First-principles data

Task: estimate the r2SCAN result for GeSe3Sn2 (P-3m1, No. 164).
Answer: volume 25.4 Å3/atom

Q: What does LDA give for Au2NiSn (F-43m, No. 216)?
A: The volume is 16.1 Å3/atom.

Q: What does LDA give for Ga3Al2As4Sb (R3m)?
A: The volume is 23.4 Å3/atom.

Task: estimate the PBE result for Ge3SSeTe (Cm).
Answer: volume 25.0 Å3/atom

Task: estimate the LAK result for cubic CsPbBr3 (Pm-3m).
Answer: volume 43.1 Å3/atom
Experimentally, CsPbBr3 (Pm-3m) has a volume of 40.45 Å³/atom (diffraction).

Q: What does PBE give for Al2BiLaO6 (R32, No. 155)?
A: The volume is 11.1 Å3/atom.

Task: estimate the PET-MAD-S 1.6 (machine-learned potential) result for GeSSe (Pc, No. 7).
Answer: volume 26.2 Å3/atom

Q: What does PBE give for PbSnSSe (P4/mmm)?
A: The volume is 27.5 Å3/atom.

Task: estimate the PBEsol result for CsCl-type CuZr (-0.8% uniaxial strain along [110]).
Answer: volume 16.7 Å3/atom

Task: estimate the r2SCAN result for SnGe2Si5 (P3m1).
Answer: volume 22.3 Å3/atom

Task: estimate the MACE-MPA-0 (machine-learned potential) result for GeO2S2Sn (Cmmm, No. 65) (at 16 GPa).
Answer: volume 14.0 Å3/atom

Q: What does PBE give for InPPt5 (P4/mmm, No. 123)?
A: The volume is 16.1 Å3/atom.

Task: estimate the rigid-ion Morse (force field) result for ordered Sn0.75Ge0.25O2 (I-42m, No. 121) (-1.2% biaxial strain in the (001) plane).
Answer: volume 11.1 Å3/atom

Q: What does PBE+D3(BJ) give for BeBrCl (Ima2) (+2% uniaxial strain along [001])?
A: The volume is 24.7 Å3/atom.

Q: What does PBE give for Pb2SeSn2Te3 (P4/mmm, No. 123)?
A: The volume is 33.0 Å3/atom.

Task: estimate the EAM (force field) result for TaW (Cmmm, No. 65) (-3% uniaxial strain along [100]).
Answer: volume 16.6 Å3/atom

Q: What does r2SCAN give for famatinite-type AsCu3Se4 (-1% biaxial strain in the (001) plane)?
A: The volume is 21.2 Å3/atom.

Q: What does PET-OMat-S (machine-learned potential) give for BiInS3 (P2_1/m, No. 11)?
A: The volume is 26.5 Å3/atom.

Q: What does PW91 give for CdMg2O4Zn (P4/mmm, No. 123) (-0.5% biaxial strain in the (100) plane)?
A: The volume is 11.0 Å3/atom.

Task: estimate the PET-OMAD-S (machine-learned potential) result for L12 Ag3Au (Pm-3m, No. 221).
Answer: volume 16.6 Å3/atom

Task: estimate the PBEsol result for Chevrel-phase BaMo6S8 (+1.6% biaxial strain in the (0001) plane).
Answer: volume 19.4 Å3/atom
Experiment gives unstrained BaMo6S8 (R-3) a volume of 19.54 Å³/atom (177 K, diffraction).

Task: estimate the PBE result for BInSb2 (P3m1, No. 156).
Answer: volume 26.5 Å3/atom

Task: estimate the PBEsol result for LaLuN2 (P4/mmm, No. 123).
Answer: volume 15.8 Å3/atom

Task: estimate the MACE-MPA-0 (machine-learned potential) result for Ga5AlN6 (P3m1).
Answer: volume 11.5 Å3/atom

Task: estimate the PET-OMat-S (machine-learned potential) result for ordered ZnS0.8Te0.2 (I-4m2, No. 119).
Answer: volume 21.9 Å3/atom

Q: What does PBEsol give for CdGeO7SiSn (P1, No. 1) (+2.4% uniaxial strain along [010])?
A: The volume is 12.6 Å3/atom.

Q: What does SevenNet-l3i5 (machine-learned potential) give for AgAuBi2Cd2 (R3m, No. 160) (+0.5% biaxial strain in the (0001) plane)?
A: The volume is 26.2 Å3/atom.

Q: What does SevenNet-l3i5 (machine-learned potential) give for O4SiTi (Pnc2, No. 30) (-2% biaxial strain in the (001) plane)?
A: The volume is 8.9 Å3/atom.

Task: estimate the PBEsol result for In2GaAs3 (Cm).
Answer: volume 26.3 Å3/atom

Task: estimate the rev-vdW-DF2 result for Ga2S2Se (P-3m1, No. 164).
Answer: volume 22.8 Å3/atom

Q: What does r2SCAN give for Ag2AuBi2 (Cmce, No. 64) (-2.4% biaxial strain in the (100) plane)?
A: The volume is 23.0 Å3/atom.

Q: What does PBE give for ordered Ta0.5Nb0.5Al5 (P312, No. 149) (+2.25% biaxial strain in the (0001) plane)?
A: The volume is 16.8 Å3/atom.